Simulation summary

r²SCAN run on hexagonal MoPt5 (No. 189) finished: average volume per atom = 15.3 Å³/atom
PBEsol run on monoclinic InPt2Si2 (No. 12) finished: average volume per atom = 16.9 Å³/atom
PBEsol run on trigonal Al2BP2As (No. 156) finished: average volume per atom = 18.2 Å³/atom
r²SCAN run on SrPtGe3 (I4mm), at 5 GPa finished: average volume per atom = 19.6 Å³/atom
PBEsol run on tetragonal La2SbAs (No. 123) finished: average volume per atom = 31.1 Å³/atom
LDA run on cubic Y6In2O (No. 225) finished: average volume per atom = 23.4 Å³/atom
HSE06 run on LaPdAg2 (R3m) finished: average volume per atom = 22.8 Å³/atom
LAK run on rhombohedral InGaN2 (No. 166), at 3 GPa finished: average volume per atom = 11.1 Å³/atom
PBEsol run on trigonal NbV2SiC4 (No. 156) finished: average volume per atom = 11.6 Å³/atom
HISS run on orthorhombic CdGePBi (No. 24) finished: average volume per atom = 27.3 Å³/atom
BLYP run on rhombohedral CuVN2 (No. 166) finished: average volume per atom = 9.9 Å³/atom
r²SCAN run on trigonal Rb2SrO2 (No. 164) finished: average volume per atom = 24.8 Å³/atom
HSE06 run on Ga3AlAs2Sb2 (P3m1) finished: average volume per atom = 25.9 Å³/atom
PET-OMAD-S (machine-learned potential) run on CuInTe2 (I-42d), -2% uniaxial strain along [100] finished: average volume per atom = 29.6 Å³/atom; vs observed: unstrained CuInTe2 (I-42d): volume = 29.33 Å³/atom (diffraction)
r²SCAN+D3(BJ) run on H4GeNCl3 (R3), at 0.5 GPa finished: average volume per atom = 17.2 Å³/atom
PET-OMAD-S (machine-learned potential) run on rhombohedral CaHgO2 (No. 166) finished: average volume per atom = 17.0 Å³/atom